## WN2 in Cm
r²SCAN results
volume: 11.8 Å³/atom
expt.: WN2 (R-3m): volume 13.18 Å³/atom (diffraction)

## CoSrSb2S5 in No. 127
r²SCAN results
volume: 23.1 Å³/atom

## SnGa4AgSb3 in No. 215
r2SCAN+rVV10 results
volume: 26.7 Å³/atom

## Ag5TiS4 in P-1
r2SCAN+rVV10 results
volume: 20.2 Å³/atom

## GaHf6Sb in No. 200
r²SCAN results
volume: 20.8 Å³/atom

## Mn11V3Nb4 in No. 164
PBEsol results
volume: 12.5 Å³/atom

## α-SnSe in Pnma
r2SCAN+rVV10 results
volume: 27.2 Å³/atom
expt.: SnSe (Fm-3m): volume 27.27 Å³/atom (diffraction)

## Ni5Ba10O17 in No. 71
r²SCAN results
volume: 16.0 Å³/atom

## Mn2ZnSiS5 in No. 31
r2SCAN+rVV10 results
volume: 19.4 Å³/atom

## SiNF in No. 29
r²SCAN results
volume: 12.0 Å³/atom

## Ga2RhV in No. 225
r²SCAN results
volume: 14.0 Å³/atom

## VMnNaF7 in No. 9
r2SCAN+U results
volume: 15.3 Å³/atom

## Sr2LaAlO5 in P21/m, no spin
r2SCAN+U results
volume: 13.8 Å³/atom

## CuFeO3H2F in No. 11
r2SCAN+U+rVV10 results
volume: 9.3 Å³/atom

## AuCaO2 in No. 47, no spin
r²SCAN results
volume: 14.6 Å³/atom

## Bi3SbTe6 in No. 166
r2SCAN+rVV10 results
volume: 34.5 Å³/atom

## Nb2Sr3As4 in No. 62
r²SCAN results
volume: 27.7 Å³/atom

## Fe2AsP in No. 11
PBEsol results
volume: 11.9 Å³/atom

## CaY2TiO6 in Cmcm
r²SCAN results
volume: 13.2 Å³/atom

## VY2Te5 in No. 57
r2SCAN+rVV10 results
volume: 28.9 Å³/atom

## Mg2SrO3 in No. 11
r²SCAN results
volume: 13.2 Å³/atom

## Al2InMn in No. 129
r²SCAN results
volume: 17.4 Å³/atom

## Ru7CrSi8 in No. 146
r²SCAN results
volume: 13.0 Å³/atom

## MgSO4 in Cmcm
r2SCAN+rVV10 results
volume: 10.8 Å³/atom
expt.: volume 10.96 Å³/atom (4 K, diffraction)